Within MS2, HfSiO₄ (C2) (remark: doubtful: it includes the strain energy of another functional's geometry) is found to have a formation energy of -3.10 eV/atom. Measurements on HfSiO4 (I41/amd) find a formation enthalpy of -2050 kJ/mol (powder, 298 K, drop solution calorimetry).

Within SevenNet-0+D3(BJ) (machine-learned potential), BiSbTe3 (Cm) is found to have a formation energy of -0.20 eV/atom.

Within WC, chalcopyrite CdSiAs₂ is found to have a formation energy of -0.10 eV/atom. When CdSiAs2 (I-42d) is measured, the formation enthalpy is -0.193 eV/atom.

Within r2SCAN, LuScPt₂Bi₂ (R3m) (remark: doubtful: it includes the strain energy of another functional's geometry) is found to have a formation energy of -1.08 eV/atom.

Ti4CN (I-4m2) was studied in RPBE (remark: doubtful: it includes the strain energy of another functional's geometry), where its formation energy equals -0.89 eV/atom.

Within r²SCAN+rVV10, PdAs₂ (I4/mmm) (remark: doubtful: it includes the strain energy of another functional's geometry) is found to have a formation energy of 0.03 eV/atom.

Within SevenNet-l3i5+D3(BJ) (machine-learned potential), a two-dimensional structure of WSSe (R3m) (1L) is found to have a formation energy of -0.66 eV/atom.

Within PET-OMat-S+D3(BJ) (machine-learned potential), a two-dimensional structure of WMo₃S₈ (Cm) (1L) is found to have a formation energy of -0.91 eV/atom.

ZrTiTe₄ (P2/m) was studied in PBE+D3(BJ), where its formation energy equals -0.79 eV/atom.

Within LDA, LaScY₂O₆ (R3) (remark: doubtful: it includes the strain energy of another functional's geometry) is found to have a formation energy of -3.81 eV/atom.

Ni₂GeSi (Pmc2₁) was studied in LDA, where its formation energy equals -0.48 eV/atom.

Within PET-OMAD-S (machine-learned potential), Hf2Zr2CN3 (Cmmm) is found to have a formation energy of -1.76 eV/atom.